First-principles data

- MgGeTi₂O₆ [R3]: SevenNet-0 (machine-learned potential) volume per atom 11.3 Å³ per atom
- BiSbSe₂Te [P2/m]: PBE+D3(BJ) volume per atom 29.0 Å³ per atom
- Fe2Ni3 [C2/m]: PET-OMat-S (machine-learned potential) volume per atom 11.1 Å³ per atom
- AlNbO₄ [Cmmm]: r2SCAN meta-GGA volume per atom 10.3 Å³ per atom
- ordered Sc₀.₅Ga₀.₅N [P4/mmm]: r2SCAN meta-GGA volume per atom 10.6 Å³ per atom
- Ga3Al2P5 [R3m]: DFT (PBE) volume per atom 20.9 Å³ per atom
- HfGeSi [F222]: PET-OMat-S (machine-learned potential) volume per atom 17.1 Å³ per atom
- ordered Ge₀.₅Si₀.₅O₂ [P4̄2₁m]: PET-OMat-S (machine-learned potential) volume per atom 8.9 Å³ per atom
- GaAl₄PSb₄ [R3m]: DFT (PBEsol) volume per atom 27.3 Å³ per atom
- Janus SnSSe [P3m1]: rev-vdW-DF2 volume per atom 24.6 Å³ per atom
- HfNbW4Zr2Si8 [Pm]: PET-OMat-S (machine-learned potential) volume per atom 15.6 Å³ per atom
- α-PtO₂ [P6₃mc]: PET-OMat-S+D3(BJ) (machine-learned potential) volume per atom 12.0 Å³ per atom
- Ag₄AlIn₃Te₈ [C2]: r2SCAN meta-GGA volume per atom 33.2 Å³ per atom
- TiIrO₄ [Cmmm]: MACE-MPA-0 (machine-learned potential) volume per atom 11.1 Å³ per atom
- ZrSnO4 [P21/c]: r²SCAN+rVV10 volume per atom 11.4 Å³ per atom
- Cs₂PbSnBr₆ [P4/mmm]: DFT (PBE) volume per atom 42.0 Å³ per atom
- spinel ZnFe₂O₄ [Fd3̄m]: CHGNet 0.3.0 (machine-learned potential) (remark: not the ground state) volume per atom 11.2 Å³ per atom [measured: volume = 10.74 Å³/atom (diffraction)]
- Sb₂STe₂ [R3m]: PBE+D3(BJ) volume per atom 28.4 Å³ per atom
- GaAlBAs₃ [P3m1]: PET-OMat-S (machine-learned potential) volume per atom 20.4 Å³ per atom
- zinc-blende Si₀.₅Ge₀.₅ [F4̄3m]: GFN1-xTB (tight binding) volume per atom 23.1 Å³ per atom
- ordered In₀.₅Ga₀.₅P [Pmn2₁]: DFT (PBEsol) volume per atom 22.6 Å³ per atom
- ferroelectric orthorhombic ZrO₂: DFT (PBEsol) volume per atom 11.2 Å³ per atom [measured: volume = 11.28 Å³/atom (diffraction)]
- NbW₂Si₆ [C2/m]: PET-MAD-S 1.6 (machine-learned potential) volume per atom 13.7 Å³ per atom
- PbHfO₃ [Amm2]: MACE-MPA-0 (machine-learned potential) volume per atom 14.6 Å³ per atom [measured: PbHfO3 (Pbam): volume = 14.10 Å³/atom (100 K, diffraction)]